DFT results

At the DFT (r2SCAN) level, Mo shows a volume per atom of 15.7 Å³/atom. As measured, Mo (Im-3m) has a volume of 15.58 Å³/atom (diffraction).
According to PBE+U, Cs2RbMnO3 (space group P212121) has a volume per atom of 26.8 Å³/atom.